Computed values

orthorhombic MnAu2Al (space group Pmmm), in the MnAu2Ga lattice by HISS => net magnetization 0.00 μ_B/atom [observed: unstrained MnAu2Al (Fm-3m): saturation moment per atom 0.775 μB]
tetragonal RePt6Zn (space group P4/mmm) by DFT (PBEsol) => D(E) averaged from about 0.2 eV below to about 0.2 eV above EF 0.768 states/eV per atom
rhombohedral Hf2Nb2WC5 (space group R3m), under 6 GPa pressure by r2SCAN meta-GGA => volume 11.3 Å³/atom
hexachlorobenzene (perchlorobenzene) by r2SCAN+D3(BJ) => conduction-band effective mass 0.82 m₀
monoclinic Sr2Nb3O8 (space group C2/m) by MACE-MPA-0 (machine-learned potential) => volume 14.7 Å³/atom
cubic Mn3Ga (space group Pm-3m) by SevenNet-0 (machine-learned potential) (remark: doubtful: the cell is unstable against strain in DFT) => polycrystalline longitudinal elastic wave velocity vl 4.182 km/s, transverse elastic wave velocity in the polycrystal 1.868 km/s, Debye temperature from elastic constants 270.2 K
NiAs-type titanium monosulphide by HSE06 hybrid DFT => volume 14.4 Å³/atom [observed: volume 15.18 Å³/atom (diffraction)]
monoclinic C6H2Cl4 (space group P2_1/c) by HSE06+D3(BJ) => conduction-band effective mass 1.98 m₀
trigonal Ir5Co7 (space group P3m1) by r2SCAN meta-GGA (remark: not the ground state) => net magnetization 1.29 μ_B/atom
tetragonal Ba2Pt2Pd2As3 (space group I-4m2), in the Ba2Pt2Pd2P3 lattice by HSE12s (remark: doubtful) => D(E) averaged from about 0.2 eV below to about 0.2 eV above EF 0.280 states/eV per atom
monoclinic BaPbGa4O8 (space group Pm) by r2SCAN meta-GGA (remark: doubtful) => reciprocal of the direction-averaged inverse hole effective mass 3.764 m₀
rhombohedral CaLaBiZrO6 (space group R3) by SevenNet-0 (machine-learned potential) (remark: without LO-TO splitting) => highest optical phonon frequency at Γ 620 cm⁻¹